Calculated properties

Compound & Symmetry & Case & Functional & Result & measured \\
\hline
Ge$_3$O$_4$ & No. 14 & uniaxial [001] strain of +0.75% & r2SCAN+rVV10 & lattice constant a 7.483 Å; lattice constant b 4.472 Å; lattice constant c 5.347 Å; density 5.243 g/cm³; mean distance to the nearest neighbour 1.887 Å; shortest distance from Ge to its first shell of neighbours 1.885 Å & - \\
Ca5P8 & C2/m & - & r2SCAN & lattice constant a 6.912 Å; lattice constant b 11.90 Å; lattice constant c 7.487 Å; density 2.545 g/cm³; mean distance to the nearest neighbour 2.450 Å; β of the conventional cell 108.2 ° & a = 6.899, b = 11.883 Å (experimental cell quoted from ICSD 74854, on the paper's own axes) \\
Mg$_2$Cd$_2$Hg$_2$TeS$_5$ & No. 5 & uniaxial [010] strain of -1.5% & HSE06 & lattice constant a 6.004 Å; lattice constant b 17.39 Å; lattice constant c 6.003 Å; density 5.101 g/cm³; mean distance to the nearest neighbour 2.530 Å; shortest distance from Cd to its first shell of neighbours 2.528 Å & - \\
InGaAl₄P₂As₄ & Cm, no. 8 & biaxial ε_∥ = +3%, (100) plane & r2SCAN & lattice constant a 6.888 Å; lattice constant b 12.39 Å; lattice constant c 7.159 Å; density 3.787 g/cm³; mean distance to the nearest neighbour 2.437 Å; shortest distance from In to its first shell of neighbours 2.556 Å & - \\
silicon(IV) oxide & No. 72 & (010)-plane biaxial strain: -2.4% & r2SCAN & lattice constant a 4.733 Å; lattice constant b 10.87 Å; lattice constant c 8.715 Å; density 2.669 g/cm³; mean distance to the nearest neighbour 1.605 Å; shortest distance from Si to its first shell of neighbours 1.601 Å & unstrained SiO2 (hexagonal): density 2650 kg/m³ (298 K) \\
SrAuSi$_3$ & No. 42 & - & PBEsol & lattice constant a 6.230 Å; lattice constant b 6.202 Å; lattice constant c 9.840 Å; density 6.443 g/cm³; mean distance to the nearest neighbour 2.649 Å; mean distance from Si to its 4 nearest neighbours 2.510 Å & - \\
BSi2As & I-42d & +0.75% biaxial strain in the (001) plane & HSE06 & lattice constant a 5.109 Å; lattice constant c 9.973 Å; density 3.620 g/cm³; mean distance to the nearest neighbour 2.119 Å; shortest distance from As to its first shell of neighbours 2.392 Å; longest distance from As to its first shell of neighbours 2.392 Å & - \\
Ga3TeSe2 & Cm & - & r2SCAN+D3(BJ) & lattice constant a 16.60 Å; lattice constant b 3.871 Å; lattice constant c 12.33 Å; density 5.139 g/cm³; mean distance to the nearest neighbour 2.471 Å; β of the conventional cell 126.2 ° & - \\
orthorhombic caesium tin bromide & - & - & r2SCAN & lattice constant a 9.649 Å; lattice constant b 4.502 Å; lattice constant c 17.20 Å; density 4.368 g/cm³; mean distance to the nearest neighbour 3.018 Å; mean distance from Br to its nearest neighbour 2.908 Å & - \\
Sr3VAsO8 & R3m & - & r2SCAN & lattice constant a 5.599 Å; lattice constant c 20.09 Å; density 4.719 g/cm³; mean distance to the nearest neighbour 1.874 Å & - \\
Mg$_2$CuGaSe$_4$ & No. 121 & - & r2SCAN & lattice constant a 5.778 Å; lattice constant c 11.51 Å; density 4.303 g/cm³; mean distance to the nearest neighbour 2.465 Å & - \\
LuBrI$_2$ & No. 11 & - & r2SCAN+D3(BJ) & lattice constant a 8.201 Å; lattice constant b 3.915 Å; lattice constant c 9.816 Å; density 5.736 g/cm³; mean distance to the nearest neighbour 2.935 Å; β of the conventional cell 110.9 ° & - \\